Calculated properties

[HSE] CsNiI3 in P63/mmc: calculated electronic band gap = 2.7 eV [lab value: optical gap 1.47 eV (powder, diffuse reflectance)]
[r²SCAN+rVV10] magnesium arsenide (MgAs2) in P21/c, #14: calculated electronic band gap = 0.7 eV
[HSE06+D3] ScInS3 in Cmc21: calculated electronic band gap = 2.6 eV
[HSE] WTeSe in P-3m1, #164: calculated electronic band gap = 1.2 eV
[HSE] Tl2Sn2S5 in C2/c: calculated electronic band gap = 2.1 eV [lab value: band gap 1.17 eV]
[HSE] aluminum iridium oxide (Al2IrO6) in P42/mnm, #136: calculated electronic band gap = 1.0 eV
[r²SCAN] BCTSe in Ama2, #40: calculated electronic band gap = 0.8 eV [lab value: band gap 1.72 eV (powder)]
[HSE] NaMgBO3 in C2/c, #15: calculated electronic band gap = 5.8 eV